compound  symmetry  theory  remark  result  experimental value
triclinic Mn8Sb16O33  P1, triclinic  r²SCAN+U  -  density 5.36 g/cm³; energy above competing phases 27 meV/atom  -
(111)-oriented tetragonal Zr2MoMnGe2 surface  P-4m2, tetragonal  r2SCAN  -  work function 4.35 eV  -
La3BiO6  Ia-3  HSEsol  -  energy of formation -2.96 eV per atom  -
trigonal Ba2C6O  P-3m1, trigonal  r2SCAN  -  net moment 0.00 μB per atom  -
(20-1)-oriented monoclinic Rh3Bi4 surface  C2/m, monoclinic  r²SCAN+rVV10  -  surface energy 0.97 J/m²  -
RhPdAuIn2  Amm2  HSE06  -  calculated band gap 0.00 eV  -
cubic Ca2Ge  -  r2SCAN  -  volume 30.7 Å³ per atom  Ca2Ge (P63mc): volume 31.39 Å³/atom (diffraction)
cubic PtCuBe4  F-43m, cubic  MS2  -  net moment 0.00 μB per atom  -
Sm3AlO6  P21/c  G0W0@r²SCAN  4f levels left out  calculated band gap by G0W0 6.75 eV  -
(001)-oriented tetragonal Pa4N5Te3 surface  P4/nmm, tetragonal  r2SCAN  -  surface energy 0.07 J/m²  -
tetragonal PbYO  P4/nmm, tetragonal  r2SCAN  -  bulk modulus 73 GPa  -
Tl3InTiGeO10  Pmn21  HSE06  -  volume 12.2 Å³ per atom  -